{"compound": "ZnCoSe2", "space_group": "#160", "method": "r²SCAN", "largest atomic moment [μB]": 2.33, "magnetisation [T]": 0.00, "lead of parallel spins over the best other order [meV per magnetic atom]": -113}
{"compound": "LaCrS3", "space_group": "#62", "system": "double counting: following, kelvin: 600", "method": "PBEsol+DMFT at 600 K, paramagnetic", "gap of the paramagnet by DMFT [eV]": 0.8, "paramagnet's largest lasting local moment along one axis by DMFT [μB]": 3.1, "largest instantaneous local moment along one axis by DMFT [μB]": 3.34}
{"compound": "Cu2WO4", "space_group": "#88", "experiment": "Cu2WO4 (P1): volume 12.58 Å³/atom (diffraction)", "method": "r²SCAN", "volume [Å³ per atom]": 21}
{"compound": "Na4Fe3O8", "space_group": "#19", "method": "r2SCAN+U", "largest atomic moment [μB]": 3.35, "magnetisation [T]": 0.00, "lead of parallel spins over the best other order [meV per magnetic atom]": -17}
{"compound": "Mn2(OH)3I", "space_group": "#11", "method": "r2SCAN+rVV10", "density [g/cm³]": 3.78, "energy above competing phases [meV/atom]": -32, "cohesive energy [eV/atom]": 4.01}
{"compound": "CoNbTe2", "space_group": "#64", "method": "r²SCAN", "net magnetic moment [μB per atom]": 0.0}
{"compound": "Na2AgI4", "space_group": "P-1", "method": "r2SCAN+rVV10", "density [g/cm³]": 4.74, "energy above competing phases [meV/atom]": 11, "cohesive energy [eV/atom]": 2.51}
{"compound": "LaSiPS2", "space_group": "#9", "method": "r²SCAN", "density [g/cm³]": 3.59, "energy above competing phases [meV/atom]": 88, "cohesive energy [eV/atom]": 4.95}
{"compound": "KBiF6 (potassium hexafluorobismuthate)", "space_group": "#225", "method": "r²SCAN", "electronic permittivity by r2SCAN": 1.72}
{"compound": "Nb3Os5H2", "space_group": "#65", "method": "r²SCAN", "formation energy [eV per atom]": 0.0}
{"compound": "SbAs3S6", "space_group": "#1", "method": "r2SCAN with spin-orbit coupling", "spin splitting at the valence edge in r2SCAN [meV]": 1, "Rashba coefficient of the valence edge in r2SCAN [eV Å]": 0.06, "share of the valence edge's spins on one axis in r2SCAN [%]": 91, "overall share of the valence edge's spins on one axis in r2SCAN [%]": 91, "spin splitting at the conduction edge in r2SCAN [meV]": 13}
{"compound": "Pb2MgTeO6", "space_group": "#225", "experiment": "volume 12.72 Å³/atom (diffraction)", "method": "the RPA on the volume (on PBE's orbitals)", "volume by the RPA [Å³ per atom]": 12.68}
{"compound": "Ac2FeAlO6", "space_group": "#65", "method": "r2SCAN+U", "formation energy [eV per atom]": -3.3}
{"compound": "AgAuS", "space_group": "#12", "method": "r2SCAN+rVV10", "net magnetic moment [μB per atom]": 0.0}
{"compound": "LiSb(BF4)F3", "space_group": "Pmn21", "method": "GGA-PBE", "formation energy [eV per atom]": -2.7}
{"compound": "CdCoTc2O6", "space_group": "Pmc21", "method": "r2SCAN+U", "largest atomic moment [μB]": 2.62, "magnetisation [T]": 0.00, "lead of parallel spins over the best other order [meV per magnetic atom]": -138}
{"compound": "LuMoB4", "space_group": "P-62m", "method": "GGA-PBE", "formation energy [eV per atom]": -0.4}
{"compound": "KNaPdO2", "space_group": "Imm2", "method": "r2SCAN+rVV10", "volume [Å³ per atom]": 14}
{"compound": "FeAlIrO6", "space_group": "#149", "method": "r2SCAN+U", "density [g/cm³]": 6.86, "energy above competing phases [meV/atom]": 78, "states at Fermi level [per eV per atom]": 0.09}
{"compound": "LaY3Be2O8", "space_group": "#4", "method": "HSE", "computed least direct gap [eV]": 5.94}
{"compound": "NaReO4 (sodium perrhenate)", "space_group": "#125", "method": "r²SCAN", "net magnetic moment [μB per atom]": 0.0}
{"compound": "La2Ag2O2Br5", "space_group": "#12", "method": "r²SCAN", "computed band gap [eV]": 1.1}
{"compound": "Nb3Ru5", "space_group": "#65", "system": "without spin polarization", "method": "GGA-PBE", "formation energy [eV per atom]": -0.2}
{"compound": "CaCoNi2B2", "space_group": "#191", "method": "r²SCAN", "formation energy [eV per atom]": -0.3}
{"compound": "CdAsO2Cl", "space_group": "#1", "method": "HSE06+D3", "net magnetic moment [μB per atom]": 0.0}
{"compound": "tetragonal silicon disulfide", "space_group": "#122", "experiment": "volume 21.34 Å³/atom (diffraction)", "method": "r²SCAN", "volume [Å³ per atom]": 22}
{"compound": "Ca2Hg3Tl3", "space_group": "#229", "method": "r²SCAN", "volume [Å³ per atom]": 26}
{"compound": "Ba12Cr10O25(BO3)2", "space_group": "#174", "method": "r2SCAN+U", "density [g/cm³]": 5.56, "energy above competing phases [meV/atom]": 35}
{"compound": "CsHgPO4", "space_group": "#82", "method": "GGA-PBE", "net magnetic moment [μB per atom]": 0.0}
{"compound": "Ca2YN2", "space_group": "P-3m1", "system": "wavelength: 633, thickness: 10", "method": "r²SCAN", "least plasma energy over polarisations [eV]": 0.40, "width of the clear window above the lowest plasmon [eV]": 0.74, "reflectance at 633 nm [%]": 20, "plasmonic quality −ε1/ε2 at 633 nm": 0.00, "lightness L*": 56, "redness a*": -5}
{"compound": "CeTeCl", "space_group": "#129", "method": "r2SCAN+rVV10", "volume [Å³ per atom]": 28}
{"compound": "CaZrAsN", "space_group": "R-3m", "method": "HSE", "computed band gap [eV]": 0.0}